Simulation summary

SrLa4Te5 (I4/mmm)
functional: N12
DOS near EF (about ±0.4 eV): 1.090 states/eV per atom

AuAg4 (I4/mmm), (110) face, film 8.1 angstroms in thickness
functional: HSE06
remark: doubtful
DOS near EF (about ±0.2 eV): 0.263 states/eV per atom

KLi2F3 (I4/mmm)
functional: LC-ωPBE
calculated largest energy gap near the Fermi level: 15.09 eV
calculated HOMO-LUMO energy gap ΔEHL: 15.09 eV

Ba3Ge4 (Immm), (010) face, film 12.4 angstroms in thickness
functional: PET-MAD-S 1.6 (machine-learned potential)
specific surface energy: 0.9 J/m2

CaAu2In (Fm-3m), Hg substituting for Au, 1 in 16
functional: PBEsol
energy of substitution: 0.3 eV

MnPd2O6 (P-31m), atomically thin sheet, 2L
functional: rVV10
conduction band minimum below the vacuum level: 6.8 eV

Ba2ZnAl (R3m)
functional: vdW-DF2
DOS near EF (about ±0.4 eV): 1.166 states/eV per atom

Mg2Pd3Sb, (11-20)-oriented film, thickness ≈ 9 Å, indices referred to the ordered cell, Li substituted for the outermost Mg
functional: PBEsol
DOS near EF (about ±0.2 eV): 0.416 states/eV per atom

MgYHgTl (F-43m), neutral Y-on-Mg antisite defect (Y_Mg), 32-atom simulation cell, with respect to the elemental phases
functional: r2SCAN
ΔEf: -0.2 eV

Ti2Ag (I4/mmm), Pd substituting for Ag, 1 in 9
functional: WC
DOS near EF (about ±0.4 eV): 0.796 states/eV per atom

BaCu2P2 (P4/nmm), neutral vacancy on the Ba sublattice (V_Ba), 30 atoms per supercell
functional: r2SCAN+SOC
DOS near EF (about ±0.4 eV): 0.415 states/eV per atom

TaNbCrFe (P4mm)
functional: PBEsol
formation energy per atom: -0.1 eV/atom

Ca2NbPt3Ge4 (P-4m2)
functional: PBEsol+DMFT
largest persistent d-electron local moment in the paramagnet: 0.130 Bohr magnetons
maximum short-time (τ = 0) d-shell moment: 1.774 Bohr magnetons

BaIn2Te4 (I422), (100) surface, 12.7 Å film
functional: HISS
calculated E_gap: 2.3 eV

Al (P4132), (001) face, film 10.4 angstroms in thickness
functional: LDA
workfunction: 4.2 eV
experiment: Al (fcc, Fm-3m): work function 4.41 eV ((001) face)

SrMgAgAl2 (Imm2), neutral vacancy on the Al sublattice (V_Al) (5-fold site), 25-atom simulation cell, with respect to the elemental phases
functional: HSE06
remark: doubtful: it includes the strain energy of another functional's geometry
ΔEf: 1.0 eV

ordered CoGa0.8Al0.2 (P4/mmm), (110) face, film 8.0 angstroms in thickness
functional: PBEsol
DOS near EF (about ±0.2 eV): 0.764 states/eV per atom

LaTaGe (P4/nmm), Si substituting for Ge, 1 in 8
functional: PBEsol
DOS near EF (about ±0.4 eV): 0.728 states/eV per atom

CaRh2Si2 (I4/mmm), (100) face, film 6.1 angstroms in thickness
functional: r2SCAN
remark: doubtful
DOS near EF (about ±0.2 eV): 0.518 states/eV per atom

Y3MnAl3Si2 (P-62m), (10-10) face, film 5.9 angstroms in thickness
functional: HSE03
remark: not the ground state
calculated E_gap: 0.0 eV

Hf4ZrTiN4O6 (Cm)
functional: PBEsol
formation energy per atom: -2.7 eV/atom

Na4Li4HfSnO8 (P-1)
functional: HSE06
median optical excitation energy: 10.48 eV

FrRb4H5 (Immm)
functional: HISS
calculated E_gap: 3.9 eV

Pd4Au5, (100)-oriented film, roughly 8 Å in thickness, a {110} face of the cubic parent, outermost gold substituted with silver
functional: HSE12s+SOC
calculated E_gap: 0.0 eV

AuGaTe3 (P-1), (010) face, film 12.8 angstroms in thickness
functional: r2SCAN
VBM depth below vacuum: 4.7 eV

rutile TiO2
functional: MACE-MPA-0 (machine-learned potential)
V/N: 11 Å³ per atom
experiment: volume 10.39 Å³/atom (diffraction)

Ca2SnS4 (Ama2), neutral Sn-on-Ca antisite defect (Sn_Ca) (5-fold site), 28-atom simulation cell, with respect to the elemental phases
functional: HSE06
ΔEf: 3.9 eV

Ti2InN (P63/mmc), (10-10) surface, 10.6 Å film
functional: HISS
calculated E_gap: 0.0 eV
experiment: bulk Ti2InN (Cr2AlC type, P63/mmc): band gap 0 eV (a metal, no gap)

Si4C3Ge (Amm2), neutral vacancy on the Si sublattice (V_Si) (next to 2 C), 32-atom simulation cell, with respect to the elemental phases
functional: MACE-MPA-0 (machine-learned potential)
ΔEf: 0.5 eV

La2Rh3Ge (P63/mmc), (10-10) surface, 14.6 Å film
functional: MACE-MPA-0 (machine-learned potential)
specific surface energy: 1.1 J/m2

Bi2Ge3O9 (P63/m), Ti substituting for Ge, 1 in 6
functional: r2SCAN
remark: doubtful: it includes the strain energy of another functional's geometry
energy of substitution: -4.2 eV

ordered MoS0.5Se1.5 (Pmc21), atomically thin sheet, 2L
functional: HISS
remark: doubtful
VBM depth below vacuum: 6.2 eV